1. Si2GeSn in P3m1, at 1.5 GPa: PBEsol density of states within about 0.2 eV of the Fermi energy 0.157 states/eV per atom, ⟨vF⟩ 3.969 10⁵ m/s
2. Ag2SiS3 in Cc, -1% uniaxial strain along [010]: HSE06 calculated electronic band gap 2.48 eV
3. RbSiH2 in C2: r2SCAN+D4 one-third of the trace of the high-frequency dielectric tensor 3.217, mean long-wavelength refractive index 1.794
4. IrSbTe in Pca21: r2SCAN ΔEf -0.48 eV/atom
5. Sn5Zn in Cmmm: PBEsol elastic Debye temperature θD 139.1 K
6. BeSn4SSe4 in R3m, on the lattice of BeZn4SSe4: HSE06 density of states within about 0.2 eV of the Fermi energy 0.188 states/eV per atom
7. C15 Cr2Ta, uniaxial strain ∥ [111]: +1%: r2SCAN V/N 13.7 Å^3/atom; vs measured: unstrained Cr2Ta (P63/mmc): volume 14.11 Å³/atom (diffraction)
8. ZnMoN2 in P63/mmc: PBEsol ΔEf -0.44 eV/atom